DFT results

crystal	symmetry	case	experiment	theory	remark	top zone-centre optical mode [cm-1]
HfSiO₄	P6₃mc, #186	-	HfSiO4 (I41/amd): highest zone-centre phonon 1022 cm⁻¹ (powder, Raman spectroscopy)	GGA-PBEsol	without LO-TO splitting	1117
Au3Cu5	Cmmm	at 3 GPa	-	r²SCAN	without LO-TO splitting	215
NiCo₂Sn₂	P6̄m2, #187	-	-	PET-OMat-S (machine-learned potential)	not the ground state; without LO-TO splitting	269
rutile GeO2	P42/mnm	-	highest zone-centre phonon 873 cm⁻¹ (rutile-type, 300 K, micro-Raman spectroscopy)	SOGGA11	without LO-TO splitting	808